{"formula": "L12 Pt3Ga", "case": "+1.5% uniaxial strain along [111]", "xc": "PET-OMat-S (machine-learned potential)", "mean atomic volume [Å^3/atom]": 15.4, "expt.": "unstrained Pt3Ga (P4/mbm): volume 14.76 Å³/atom (diffraction)"}
{"formula": "RbGaH4", "sg": "I-4m2, tetragonal", "case": "+4.5% shear strain between [001] and [110]", "xc": "MACE-MPA-0 (machine-learned potential)", "strain energy per atom [meV per atom]": -1.790, "shearing stress (τ) [GPa]": -0.474}
{"formula": "Mo3WTe8", "sg": "Imm2", "case": "+2% biaxial strain in the (010) plane", "xc": "r²SCAN+rVV10", "mh* (harmonic average over directions) [m_0]": 1.161, "strain energy per atom [meV per atom]": 9.380, "⟨σ∥⟩ (tension positive) [GPa]": 2.918}
{"formula": "InBN2", "sg": "P3m1, trigonal", "xc": "vdW-DF-C09", "remark": "without LO-TO splitting", "top zone-centre optical mode [1/cm]": 1127}
{"formula": "rock-salt RbCl", "sg": "Fm-3m", "xc": "GGA-PBEsol", "mean atomic volume [Å^3/atom]": 34.9, "expt.": "volume 35.60 Å³/atom (diffraction)"}
{"formula": "Pb3Ge3WO12", "sg": "R3, rhombohedral", "case": "-1% biaxial strain in the (0001) plane", "xc": "GGA-PBEsol", "a-axis lattice constant [Å]": 11.29, "length of lattice vector c [Å]": 8.714, "mass per unit volume [g/cc]": 6.291, "average nearest-neighbour interatomic distance [Å]": 1.857, "d_min(Pb–first shell) [Å]": 2.362, "maximum first-shell Pb–neighbour separation r_max [Å]": 2.442}
{"formula": "W3MoSe5Te3", "sg": "Pm", "xc": "PBE+D3(BJ)", "a-axis lattice constant [Å]": 5.816, "cell parameter along the b axis [Å]": 3.361, "length of lattice vector c [Å]": 13.17, "mass per unit volume [g/cc]": 9.191, "average nearest-neighbour interatomic distance [Å]": 2.583, "angle β between the conventional lattice vectors a and c [degrees]": 90.01}
{"formula": "ordered Ga0.75Al0.25P", "sg": "P3m1, trigonal", "case": "-2% uniaxial strain along [0001]", "xc": "DFT-LDA", "mean atomic volume [Å^3/atom]": 19.8}
{"formula": "ordered Rb0.5Na0.5LiO", "sg": "Pmn21, orthorhombic", "xc": "PBE0@PBE", "calculated bandgap energy [eV]": 3.83}
{"formula": "InCuO", "sg": "Cmme, orthorhombic", "case": "at 15 GPa", "xc": "GGA-PBEsol", "maximum first-shell In–neighbour separation r_max [Å]": 2.247, "(V − V0)/V0 [%]": -22.12}
{"formula": "Li4ScNbN4", "sg": "P2/m, monoclinic", "xc": "GGA-PBEsol", "calculated bandgap energy [eV]": 0.90}
{"formula": "ordered AlSe0.5S0.5", "case": "2D sheet", "xc": "PET-MAD-S 1.6+D3(BJ) (machine-learned potential)", "remark": "without LO-TO splitting", "top zone-centre optical mode [1/cm]": 459}
{"formula": "ThGa2", "sg": "I41/amd, tetragonal", "case": "-0.8% biaxial strain in the (001) plane", "xc": "r²SCAN", "a-axis lattice constant [Å]": 4.234, "length of lattice vector c [Å]": 14.70, "mass per unit volume [g/cc]": 9.363, "average nearest-neighbour interatomic distance [Å]": 2.706, "d_min(Th–first shell) [Å]": 3.233, "maximum first-shell Th–neighbour separation r_max [Å]": 3.242, "expt.": "unstrained ThGa2 (ThSi2 type, I41/amd): a = 4.243, c = 14.69 Å"}
{"formula": "rutile tin dioxide", "sg": "P42/mnm, tetragonal", "case": "-0.75% uniaxial strain along [100]", "xc": "GGA-PBEsol", "length of lattice vector c [Å]": 3.209, "mass per unit volume [g/cc]": 6.898, "average nearest-neighbour interatomic distance [Å]": 2.060, "d_min(O–first shell) [Å]": 2.060, "maximum first-shell O–neighbour separation r_max [Å]": 2.067, "mean transverse normal strain [%]": 0.287, "expt.": "unstrained SnO2 (cassiterite, P42/mnm): density 7 g/cm³ (synthetic); unstrained SnO2 (tetragonal, P42/mnm): a = 4.738, c = 3.187 Å"}
{"formula": "manganese sulfide (MnS)", "sg": "Cmc21, orthorhombic", "case": "on the lattice of MnSe", "xc": "r²SCAN", "net spin moment [μB per atom]": 0.00}
{"formula": "rutile VO2", "sg": "P42/mnm", "case": "-2.4% biaxial strain in the (110) plane", "xc": "GGA-PBEsol", "net spin moment [μB per atom]": 0.30}